Computed values

Q: What does r2SCAN meta-GGA give for orthorhombic Ta$_{2}$WSi$_{6}$ in C222?
A: The mean atomic volume is 14.0 Å³/atom.

Task: estimate the rev-vdW-DF2 result for orthorhombic AgAlTe$_{2}$ (silver aluminum telluride) in Pmn2$_{1}$.
Answer: mean atomic volume 31.8 Å³/atom
As measured, AgAlTe2 (I-42d) has a volume of 29.31 Å³/atom (diffraction).

Q: What does r2SCAN meta-GGA give for YCu3Ga2 in Cmmm?
A: The mean atomic volume is 15.5 Å³/atom.

Task: estimate the DFT-LDA result for trigonal KAgPtF$_{6}$ in P312 (remark: doubtful: it relaxed to a cell whose proportions differ from the given one's by over 8%).
Answer: mean atomic volume 15.8 Å³/atom

Task: estimate the DFT (PBEsol) result for rhombohedral Hg$_{2}$Zn$_{3}$Se$_{2}$Te$_{3}$ in R3m.
Answer: mean atomic volume 28.2 Å³/atom

Q: What does DFT-LDA give for orthorhombic ZrGeO$_{4}$ (zirconium germanate) in Cmmm?
A: The mean atomic volume is 10.9 Å³/atom.
In the lab, ZrGeO4 (I41/a) shows a volume of 10.41 Å³/atom (diffraction).

Q: What does CHGNet 0.3.0 (machine-learned potential) give for orthorhombic YRhIn$_{2}$ in Cmcm ((100) biaxial strain, ε = -0.8%)?
A: The mean atomic volume is 22.1 Å³/atom.

Task: estimate the HISS result for triclinic In$_{2}$GaAlSb$_{3}$As in P1.
Answer: mean atomic volume 29.7 Å³/atom

Q: What does PET-OMat-S (machine-learned potential) give for tetragonal Tl$_{3}$BiTe$_{4}$ in I4/mmm?
A: The mean atomic volume is 34.4 Å³/atom.

Task: estimate the DFT (PBEsol) result for rhombohedral Mg$_{4}$Se$_{7}$O in R3.
Answer: mean atomic volume 20.5 Å³/atom

Q: What does r2SCAN meta-GGA give for hexagonal SrHgSi in P6$_{3}$/mmc?
A: The mean atomic volume is 26.2 Å³/atom.

Q: What does r2SCAN meta-GGA give for Ti3Ir2Ga3 in P-62m?
A: The mean atomic volume is 15.7 Å³/atom.

Task: estimate the BLYP result for tetragonal MgAuZn$_{2}$Se$_{4}$ in I$\bar{4}$2m ((001) biaxial strain, ε = -1.2%).
Answer: mean atomic volume 26.8 Å³/atom

Task: estimate the r2SCAN+rVV10 result for monoclinic CoPS$_{4}$ in C2/m.
Answer: mean atomic volume 17.2 Å³/atom

Q: What does r2SCAN meta-GGA give for orthorhombic Mg$_{2}$CdZnSe$_{3}$S in Amm2?
A: The mean atomic volume is 25.1 Å³/atom.

Task: estimate the DFT (PBEsol) result for monoclinic KLa$_{2}$NbO$_{6}$ in C2/m ((001) biaxial strain, ε = +1%).
Answer: mean atomic volume 15.6 Å³/atom